First-principles data

Cu4SbP10 [R3m] by r²SCAN => plasma frequency ωp 2.72 eV, root-mean-square Fermi velocity 5.17 ×10⁵ m/s, ρ0λ product 35.8 ×10⁻¹⁶ Ω m², plasma frequency along the direction where it is lowest 2.04 eV, highest plasma frequency ωp in any direction 3.01 eV, product of bulk resistivity and mean free path (ρ0λ) along the optimal axis 28.5 ×10⁻¹⁶ Ω m²
PuTe2 [P4/nmm] by r2SCAN+rVV10 => plasma frequency ωp 4.11 eV, root-mean-square Fermi velocity 3.91 ×10⁵ m/s, ρ0λ product 22.8 ×10⁻¹⁶ Ω m², plasma frequency along the direction where it is lowest 0.50 eV, highest plasma frequency ωp in any direction 5.02 eV, product of bulk resistivity and mean free path (ρ0λ) along the optimal axis 15.5 ×10⁻¹⁶ Ω m²
Hf3TiCu2 [P4mm] by r²SCAN => plasma frequency ωp 3.22 eV, root-mean-square Fermi velocity 3.73 ×10⁵ m/s, ρ0λ product 19.2 ×10⁻¹⁶ Ω m², plasma frequency along the direction where it is lowest 2.51 eV, highest plasma frequency ωp in any direction 3.53 eV, product of bulk resistivity and mean free path (ρ0λ) along the optimal axis 15.8 ×10⁻¹⁶ Ω m²
SrSn2Se4 [Cmcm] by r2SCAN+rVV10 => plasma frequency ωp 1.48 eV, root-mean-square Fermi velocity 3.15 ×10⁵ m/s, ρ0λ product 77.7 ×10⁻¹⁶ Ω m², plasma frequency along the direction where it is lowest 0.72 eV, highest plasma frequency ωp in any direction 1.84 eV, product of bulk resistivity and mean free path (ρ0λ) along the optimal axis 51.1 ×10⁻¹⁶ Ω m²
CoNi2Pt9 [P4/mmm] by r²SCAN => plasma frequency ωp 5.71 eV, root-mean-square Fermi velocity 3.95 ×10⁵ m/s, ρ0λ product 7.00 ×10⁻¹⁶ Ω m², plasma frequency along the direction where it is lowest 5.42 eV, highest plasma frequency ωp in any direction 5.85 eV, product of bulk resistivity and mean free path (ρ0λ) along the optimal axis 6.62 ×10⁻¹⁶ Ω m²
Ba2Au4Ga3Bi [P-4m2] by r²SCAN => plasma frequency ωp 3.74 eV, root-mean-square Fermi velocity 4.86 ×10⁵ m/s, ρ0λ product 21.2 ×10⁻¹⁶ Ω m², plasma frequency along the direction where it is lowest 2.46 eV, highest plasma frequency ωp in any direction 4.24 eV, product of bulk resistivity and mean free path (ρ0λ) along the optimal axis 16.7 ×10⁻¹⁶ Ω m²
LaFe6Ga6 [Immm] by r²SCAN => plasma frequency ωp 3.11 eV, root-mean-square Fermi velocity 2.91 ×10⁵ m/s, ρ0λ product 17.8 ×10⁻¹⁶ Ω m², plasma frequency along the direction where it is lowest 2.74 eV, highest plasma frequency ωp in any direction 3.53 eV, product of bulk resistivity and mean free path (ρ0λ) along the optimal axis 16.7 ×10⁻¹⁶ Ω m²
NiCu7 [Fm-3m] by r²SCAN => plasma frequency ωp 6.32 eV, root-mean-square Fermi velocity 7.62 ×10⁵ m/s, ρ0λ product 9.86 ×10⁻¹⁶ Ω m²
MnRh2 [Pnma] by r²SCAN => plasma frequency ωp 3.14 eV, root-mean-square Fermi velocity 2.31 ×10⁵ m/s, ρ0λ product 12.6 ×10⁻¹⁶ Ω m², plasma frequency along the direction where it is lowest 2.06 eV, highest plasma frequency ωp in any direction 3.73 eV, product of bulk resistivity and mean free path (ρ0λ) along the optimal axis 9.98 ×10⁻¹⁶ Ω m²
V2Ni3B2 [Cmmm] by r²SCAN => plasma frequency ωp 3.62 eV, root-mean-square Fermi velocity 2.47 ×10⁵ m/s, ρ0λ product 10.1 ×10⁻¹⁶ Ω m², plasma frequency along the direction where it is lowest 2.35 eV, highest plasma frequency ωp in any direction 4.14 eV, product of bulk resistivity and mean free path (ρ0λ) along the optimal axis 7.71 ×10⁻¹⁶ Ω m²
Sr2YPt4In3 [P-4m2] by r²SCAN => plasma frequency ωp 3.74 eV, root-mean-square Fermi velocity 5.10 ×10⁵ m/s, ρ0λ product 19.2 ×10⁻¹⁶ Ω m², plasma frequency along the direction where it is lowest 2.33 eV, highest plasma frequency ωp in any direction 4.27 eV, product of bulk resistivity and mean free path (ρ0λ) along the optimal axis 15.1 ×10⁻¹⁶ Ω m²
La2Cu5Ga3 [Ibam] by r²SCAN => plasma frequency ωp 3.37 eV, root-mean-square Fermi velocity 3.35 ×10⁵ m/s, ρ0λ product 16.2 ×10⁻¹⁶ Ω m², plasma frequency along the direction where it is lowest 3.20 eV, highest plasma frequency ωp in any direction 3.61 eV, product of bulk resistivity and mean free path (ρ0λ) along the optimal axis 13.8 ×10⁻¹⁶ Ω m²
SnBiAs [C2/m] by r2SCAN+rVV10 => plasma frequency ωp 4.50 eV, root-mean-square Fermi velocity 6.92 ×10⁵ m/s, ρ0λ product 17.5 ×10⁻¹⁶ Ω m², plasma frequency along the direction where it is lowest 3.97 eV, highest plasma frequency ωp in any direction 5.05 eV, product of bulk resistivity and mean free path (ρ0λ) along the optimal axis 14.2 ×10⁻¹⁶ Ω m²
NiPd5Zn4 [P4/mmm] by r²SCAN => plasma frequency ωp 5.21 eV, root-mean-square Fermi velocity 6.44 ×10⁵ m/s, ρ0λ product 13.9 ×10⁻¹⁶ Ω m², plasma frequency along the direction where it is lowest 4.96 eV, highest plasma frequency ωp in any direction 5.67 eV, product of bulk resistivity and mean free path (ρ0λ) along the optimal axis 11.7 ×10⁻¹⁶ Ω m²
CaLaAgSi3 [Fmmm] by r²SCAN => plasma frequency ωp 2.72 eV, root-mean-square Fermi velocity 3.58 ×10⁵ m/s, ρ0λ product 25.8 ×10⁻¹⁶ Ω m², plasma frequency along the direction where it is lowest 2.09 eV, highest plasma frequency ωp in any direction 3.36 eV, product of bulk resistivity and mean free path (ρ0λ) along the optimal axis 17.2 ×10⁻¹⁶ Ω m²
GdCuAl3 [I4mm] by r²SCAN => plasma frequency ωp 4.31 eV, root-mean-square Fermi velocity 7.33 ×10⁵ m/s, ρ0λ product 20.7 ×10⁻¹⁶ Ω m², plasma frequency along the direction where it is lowest 3.62 eV, highest plasma frequency ωp in any direction 4.62 eV, product of bulk resistivity and mean free path (ρ0λ) along the optimal axis 19.1 ×10⁻¹⁶ Ω m² [lab value: plasma energy 3.31 eV (in the basal plane, 13 K, Drude-Lorentz fit of reflectivity)]
BaCuAl2 [R-3m] by r²SCAN => plasma frequency ωp 4.32 eV, root-mean-square Fermi velocity 6.17 ×10⁵ m/s, ρ0λ product 18.1 ×10⁻¹⁶ Ω m², plasma frequency along the direction where it is lowest 3.09 eV, highest plasma frequency ωp in any direction 4.82 eV, product of bulk resistivity and mean free path (ρ0λ) along the optimal axis 15.6 ×10⁻¹⁶ Ω m²
TiFe4Sn [F-43m] by r²SCAN => plasma frequency ωp 2.09 eV, root-mean-square Fermi velocity 2.75 ×10⁵ m/s, ρ0λ product 34.5 ×10⁻¹⁶ Ω m², spin polarization P of the electric current 63 %
PdPtAg4 [Pmmm] by r²SCAN => plasma frequency ωp 6.27 eV, root-mean-square Fermi velocity 9.55 ×10⁵ m/s, ρ0λ product 12.2 ×10⁻¹⁶ Ω m², plasma frequency along the direction where it is lowest 5.31 eV, highest plasma frequency ωp in any direction 7.13 eV, product of bulk resistivity and mean free path (ρ0λ) along the optimal axis 8.65 ×10⁻¹⁶ Ω m²
ScAgAu2Zn2 [P-3m1] by r²SCAN => plasma frequency ωp 5.79 eV, root-mean-square Fermi velocity 7.48 ×10⁵ m/s, ρ0λ product 11.5 ×10⁻¹⁶ Ω m², plasma frequency along the direction where it is lowest 5.19 eV, highest plasma frequency ωp in any direction 6.06 eV, product of bulk resistivity and mean free path (ρ0λ) along the optimal axis 10.6 ×10⁻¹⁶ Ω m²
Y2AgC [R-3m] by r²SCAN => plasma frequency ωp 3.64 eV, root-mean-square Fermi velocity 4.85 ×10⁵ m/s, ρ0λ product 19.2 ×10⁻¹⁶ Ω m², plasma frequency along the direction where it is lowest 2.84 eV, highest plasma frequency ωp in any direction 3.99 eV, product of bulk resistivity and mean free path (ρ0λ) along the optimal axis 16.7 ×10⁻¹⁶ Ω m²
Ta4Ir2N [Fd-3m] by r²SCAN => plasma frequency ωp 2.57 eV, root-mean-square Fermi velocity 2.18 ×10⁵ m/s, ρ0λ product 18.8 ×10⁻¹⁶ Ω m²
Ta5Ru6Rh [Immm] by r²SCAN => plasma frequency ωp 3.08 eV, root-mean-square Fermi velocity 3.37 ×10⁵ m/s, ρ0λ product 19.4 ×10⁻¹⁶ Ω m², plasma frequency along the direction where it is lowest 2.58 eV, highest plasma frequency ωp in any direction 3.79 eV, product of bulk resistivity and mean free path (ρ0λ) along the optimal axis 14.0 ×10⁻¹⁶ Ω m²
Na4Yb2SiP4 [Cc] by r²SCAN => plasma frequency ωp 0.63 eV, root-mean-square Fermi velocity 1.18 ×10⁵ m/s, ρ0λ product 304 ×10⁻¹⁶ Ω m², plasma frequency along the direction where it is lowest 0.49 eV, highest plasma frequency ωp in any direction 0.71 eV, product of bulk resistivity and mean free path (ρ0λ) along the optimal axis 256 ×10⁻¹⁶ Ω m²